Compound	Space group	System	observed	Functional	Remark	Result
Ta5WC6	#65	(010) facet, 13.4 Å thick layer	-	DFT (PBE)	-	average DOS within approximately ±0.2 eV of the Fermi level 0.391 states/eV per atom
W3MoSSe7	#156	tantalum atom occupying a tungsten lattice site (site 3 of 3), site fraction 1/9	-	DFT (PBE)	-	calculated widest band gap in the vicinity of the Fermi level 0.489 eV; calculated HOMO-LUMO energy gap ΔEHL 0.000 eV
ScPd5I2	#139	-	-	PBE+D3(BJ)	-	formation energy per atom -0.62 eV atom⁻¹
ZrMoN2	P-6m2	(11-20) surface, 7.5 Å film	-	MACE-MPA-0 (machine-learned potential)	-	surface energy 1.28 J/m²
potassium sulfide	#225	(111) facet, 4.2 Å thick layer	-	HSE06@PBE	-	calculated energy band gap 2.81 eV
L12 PdNi3	#221	gold atom occupying a nickel lattice site, 16.7% Au substitution	-	rSCAN	-	average DOS within approximately ±0.4 eV of the Fermi level 1.300 states/eV per atom; spin polarization near the Fermi level -78.05 %; total magnetization of the cell 4.288 μ_B; largest atomic spin magnetic moment 0.889 μ_B
Co3IrSi4	#146	antimony atom occupying a silicon lattice site (next to 6 Co, 1 Ir and 6 Si), site fraction 1/16	-	MACE-MPA-0 (machine-learned potential)	-	energy of substitution 2.33 eV
wurtzite cadmium telluride	#186	(11-20) facet, 4.6 Å thick layer	CdTe (F-43m): electron affinity 4.28 eV	DFT (PBEsol)	-	EA 3.28 eV
MgIn3	#139	(100) facet, 9.2 Å thick layer	-	DFT (PBE)	-	work function Φ 3.97 eV
Ti2HfCN2	I4/mmm	neutral Ti-on-Hf antisite, 30-atom cell, from the pure elements	-	DFT (PBEsol)	-	E_f -0.31 eV
HfZrN2	P4/mmm	-	-	PET-OMAD-S (machine-learned potential)	-	mean atomic volume 11.6 Å³/atom
Yb4SO3	#221	-	-	DFT (PBE)	-	one-third of the trace of the high-frequency dielectric tensor 4.478; n∞ (orientational average) 2.116; birefringence (ne − no) 0.000
cesium iodide	-	(110) film, ca. 10 Å thick, outermost cesium exchanged for potassium	-	DFT (LDA)	-	IP 5.09 eV
WMo	#65	-	-	PW91	-	average DOS within approximately ±0.2 eV of the Fermi level 0.559 states/eV per atom; mean Fermi velocity ⟨vF⟩ 7.638 10⁵ m/s
Cs2Hg2Sb2Se3S3	#8	-	-	LAK	doubtful: it includes the strain energy of another functional's geometry	mixing energy relative to CsHgSbSe3 and CsHgSbS3 in the Cmc21 structure 21.62 meV atom⁻¹
AgIn	P3m1	-	-	DFT (PBEsol)	-	mean Fermi velocity ⟨vF⟩ 9.409 10⁵ m/s
Sr2ZrSnO6	#127	(100) facet, 8.7 Å thick layer	-	rigid-ion Morse (force field)	-	surface energy 1.76 J/m²
InAl3PAs3	#8	-	-	PBE+D3(BJ)	-	calculated widest band gap in the vicinity of the Fermi level 0.904 eV; calculated HOMO-LUMO energy gap ΔEHL 0.904 eV
Ta2NbC3	#164	(10-10) facet, 5.4 Å thick layer	-	DFT (LDA)	-	average DOS within approximately ±0.2 eV of the Fermi level 0.361 states/eV per atom
Zr2AlC MAX phase	-	(11-20) facet, 6.5 Å thick layer	-	DFT (LDA)	-	surface energy 2.22 J/m²
Al3AsSb2	#44	-	-	DFT (LDA)	-	direction-averaged hole mass mh (harmonic mean) 0.191 m_0; VRH shear modulus G 32.70 GPa; E_VRH 83.34 GPa
romarchite (tin monoxide)	-	-	formation enthalpy -67.7 kcal/mol (291 K)	rev-vdW-DF2	-	formation energy per atom -1.45 eV atom⁻¹
Al2AsSb	#160	(11-20) facet, 8.4 Å thick layer	-	DFT (r2SCAN)	-	surface energy 0.66 J/m²
WMo2S6	Cm	sheet, 1 layer	-	PBE+D3(BJ)	-	average nearest-neighbor distance ⟨dNN⟩ 2.403 Å; geometric thickness (center to center of the outermost atoms) 3.142 Å; cell parameter a 3.155 Å; b-axis length 16.39 Å